IrSeBr (#59) (external pressure of 3 GPa) was studied in r2SCAN+D3(BJ), where its lattice constant a equals 3.690 Å, its lattice constant b equals 4.847 Å, its lattice constant c equals 7.231 Å, its density equals 9.016 g/cm³, its mean distance to the nearest neighbour equals 2.468 Å and its shortest distance from Se to its first shell of neighbours equals 2.440 Å. Within DFT (r2SCAN), LaLuAsBi (#160) (under biaxial strain of +1.5% in the (0001) plane) is found to have a lattice constant a of 4.423 Å, a lattice constant c of 21.26 Å, a density of 8.268 g/cm³, a mean distance to the nearest neighbour of 3.034 Å, a shortest distance from Bi to its first shell of neighbours of 3.106 Å and a longest distance from Bi to its first shell of neighbours of 3.283 Å. Within DFT (r2SCAN), Pb4GeSi7 (#156) (external pressure of 8 GPa) is found to have a lattice constant a of 3.779 Å, a lattice constant c of 22.64 Å, a density of 6.510 g/cm³, a mean distance to the nearest neighbour of 2.428 Å, a shortest distance from Pb to its first shell of neighbours of 2.526 Å and a longest distance from Pb to its first shell of neighbours of 2.716 Å. Within DFT (r2SCAN), HfZrV6Ge4 (Amm2) (+1.2% biaxial strain in the (001) plane) is found to have a lattice constant a of 5.185 Å, a lattice constant b of 5.180 Å, a lattice constant c of 13.96 Å, a density of 7.673 g/cm³, a mean distance to the nearest neighbour of 2.607 Å and a shortest distance from V to its first shell of neighbours of 2.579 Å. When C14H8CuN6O2 (P-1) is measured, a = 4.172, b = 6.963, c = 11.361 Å (single crystal, 100 K, single-crystal X-ray diffraction, on the paper's own axes). Within r2SCAN+D3(BJ), C14H8CuN6O2 (#2) (external pressure of 3 GPa) is found to have a lattice constant a of 4.015 Å, a lattice constant b of 6.501 Å, a lattice constant c of 10.98 Å, a density of 2.129 g/cm³ and a mean distance to the nearest neighbour of 1.192 Å. Experimentally, unstrained LaMnGe (P4/nmm) has a = 4.254 Å. LaMnGe (#129) (ε_[001] = +2%, uniaxial) was studied in DFT (PBEsol), where its lattice constant a equals 4.040 Å, its lattice constant c equals 7.562 Å, its density equals 7.169 g/cm³, its mean distance to the nearest neighbour equals 2.656 Å, its shortest distance from Mn to its first shell of neighbours equals 2.466 Å and its longest distance from Mn to its first shell of neighbours equals 2.466 Å. SnSi6C3 (#160) was studied in r2SCAN+rVV10, where its lattice constant a equals 3.142 Å, its lattice constant c equals 51.21 Å, its density equals 3.678 g/cm³ and its mean distance to the nearest neighbour equals 2.016 Å. LaAlTeSe (#6) (ε_[010] = -0.75%, uniaxial) was studied in hybrid DFT (HSE06), where its lattice constant a equals 4.383 Å, its lattice constant b equals 12.80 Å, its lattice constant c equals 6.137 Å, its density equals 5.734 g/cm³, its mean distance to the nearest neighbour equals 2.728 Å and its shortest distance from Se to its first shell of neighbours equals 2.473 Å. CrGa (Pm-3m) (-1.6% uniaxial strain along [111]) was studied in DFT (PBEsol), where its lattice constant a equals 3.008 Å, its density equals 7.432 g/cm³, its mean distance to the nearest neighbour equals 2.571 Å, its shortest distance from Cr to its first shell of neighbours equals 2.571 Å, its longest distance from Cr to its first shell of neighbours equals 2.616 Å and its mean transverse strain equals 0.346 %. Experimentally, unstrained Tl2MnSnTe4 (I-42m) has a = 8.45 Å. Tl2MnSnTe4 (#121) (under biaxial strain of -1% in the (001) plane) was studied in DFT (r2SCAN), where its lattice constant a equals 8.559 Å, its lattice constant c equals 7.170 Å, its density equals 6.910 g/cm³, its mean distance to the nearest neighbour equals 2.982 Å, its shortest distance from Mn to its first shell of neighbours equals 2.782 Å and its longest distance from Mn to its first shell of neighbours equals 2.782 Å. Within DFT (r2SCAN), Ag3SeO3F3 (#146) is found to have a lattice constant a of 5.430 Å, a lattice constant c of 16.80 Å, a density of 5.896 g/cm³ and a mean distance to the nearest neighbour of 2.029 Å. In the lab, unstrained TaSe2 (6R, R3m) shows a = 3.455 Å. In the lab, unstrained TaSe2 (α) shows a density of 8.6 g/cm³. 6R-TaSe2 (R3m) (-0.5% biaxial strain in the (0001) plane) was studied in r2SCAN+D3(BJ), where its lattice constant a equals 3.449 Å, its lattice constant c equals 37.94 Å, its density equals 8.640 g/cm³, its mean distance to the nearest neighbour equals 2.586 Å, its shortest distance from Se to its first shell of neighbours equals 2.583 Å and its longest distance from Se to its first shell of neighbours equals 2.591 Å. In experiments on COS (R3m), a = 6.21, c = 5.87 Å (F0_2, below 135 K). COS (#160) was studied in HSE06+D3, where its lattice constant a equals 6.356 Å, its lattice constant c equals 5.884 Å, its density equals 1.454 g/cm³ and its mean distance to the nearest neighbour equals 1.290 Å. Within DFT (PBEsol), MnNiP (#129) is found to have a lattice constant a of 3.371 Å, a lattice constant c of 5.810 Å, a density of 7.275 g/cm³ and a mean distance to the nearest neighbour of 2.212 Å. Sr3Au6Zn3AlGa2 (#22) (under biaxial strain of -1.5% in the (010) plane) was studied in DFT (r2SCAN), where its lattice constant a equals 6.093 Å, its lattice constant b equals 11.57 Å, its lattice constant c equals 18.17 Å, its density equals 9.373 g/cm³, its mean distance to the nearest neighbour equals 2.743 Å and its shortest distance from Zn to its first shell of neighbours equals 2.602 Å. MnPtSe3S (Pm) (spins parallel) was studied in rev-vdW-DF2, where its lattice constant a equals 5.277 Å, its lattice constant b equals 3.614 Å, its lattice constant c equals 6.249 Å, its density equals 7.231 g/cm³ and its mean distance to the nearest neighbour equals 2.413 Å.